DFT results

Li4NiFeO6 (space group C2) was studied in r²SCAN+U, where its volume equals 8.0 Å3/atom.
Within r2SCAN meta-GGA, Ag1 Ni2 Y2 (space group P4/mbm) is found to have a single-crystal elastic constant C11 of 118 GPa, a single-crystal elastic constant C12 of 69.3 GPa, a single-crystal elastic constant C13 of 70.8 GPa, a single-crystal elastic constant C33 of 119 GPa, a single-crystal elastic constant C44 of 38.1 GPa and a single-crystal elastic constant C66 of 35.2 GPa.
Within r2SCAN meta-GGA, TiRhGa5 (space group P4/mmm) is found to have an unscreened Drude ħω_p of 5.23 eV, a smallest principal Drude plasma energy ħω_p of 4.13 eV, a lowest plasmon energy of 15.15 eV, an α$_{s}$ (opaque sample) of 44 %, a luminous transmittance T$_{lum}$ for a 10 nm thin film of 21 % and a bandwidth of hyperbolic dispersion of 0.00 eV.
Within r2SCAN meta-GGA, LaCuAu (space group P-6m2) is found to have a lightness (L*) of 78, an a* (CIELAB colour) of 16, a CIELAB b* of 11 and a chroma C* of 19.
Within r²SCAN with spin–orbit coupling, O4 Sb1 Ta1 (space group Pc) is found to have a spin-splitting energy ΔE (VB) of 6 meV, a spin-splitting parameter α of the valence band of 0.15 eV Å and a magnitude of the conduction-band spin splitting of 52 meV.
Within r2SCAN meta-GGA, Ir1 Ru1 Sc4 (space group P4/mmm) is found to have a minimum Sc–Ru interatomic distance of 2.73 Å and a minimum Sc–Ir interatomic distance of 2.77 Å.
Within r²SCAN+rVV10, C$_{4}$H$_{10}$N$_{8}$O$_{6}$ (space group P$\bar{1}$) is found to have a volume of 8.6 Å3/atom. In the lab, it shows a volume of 9.00 Å³/atom (150 K, diffraction).
Within r2SCAN meta-GGA, Fe3 Ir1 La4 Si4 (space group P$\bar{4}$m2) is found to have a maximum ρλ over the transport axes of 35.5 ×10⁻¹⁶ Ω m².
Within HSE06 hybrid DFT, Ba1 S2 Sn1 (space group Pnma) is found to have a calculated band gap of 1.90 eV. As measured, Ba1 S2 Sn1 (monoclinic, P21/c) has a band gap of 2.4 eV.
Within r2SCAN meta-GGA, Li2 Pt1 (space group P6/mmm) is found to have a DOS(E$_{F}$) (with SOC) of 0.23 per eV per atom and a cohesive energy E$_{c}$ including the spin-orbit interaction of 3.30 eV per atom.
Within r2SCAN meta-GGA, Ca2 Ge3 Pt4 Ti1 (space group P$\bar{4}$m2) is found to have a ⟨ε$_{2}$^inter⟩ (800–2500 nm) of 27.
Within r2SCAN meta-GGA, Ag3SiCl2F6 (space group C2/m) is found to have a F 2p orbital occupancy per atom of 5.7 and an occupied F 2p band centre relative to E$_{F}$ of -4.06 eV.
Re2SCl12 (space group P21/m) was studied in r²SCAN+rVV10, where its principal component of the electric field gradient at the sulfur site equals -14.5 ×10²¹ V/m², its electric field gradient asymmetry η at the sulfur nucleus equals 0.03, its absolute value of the nuclear quadrupole coupling constant of sulfur equals 24.3 MHz and its max. NQR freq. (S) equals 12.1 MHz.
TaOBr2Cl (space group C2/m) was studied in r²SCAN with spin–orbit coupling, where its spin-splitting energy ΔE (VB) equals 0.00 meV, its spin-splitting parameter α of the valence band equals 0.00 eV Å, its magnitude of the conduction-band spin splitting equals 0.00 meV and its conduction-band spin-splitting coefficient α equals 0.00 eV Å.
Within HSE06 hybrid DFT, Cr1 F6 In2 Rb1 (space group Pnnm) is found to have a max. abs. magnetic moment per Cr atom (within atomic spheres) of 2.44 μ_B.
Within r2SCAN meta-GGA, Li1 O6 Pr2 Rh1 (space group P2$_{1}$/c) (remark: 4f levels left out) is found to have a M$_{tot}$ (excl. 4f) of 2 μB per formula unit, a magnetization excluding 4f moments of 0.19 T and a P(E$_{F}$) in % without 4f magnetic moments of -100.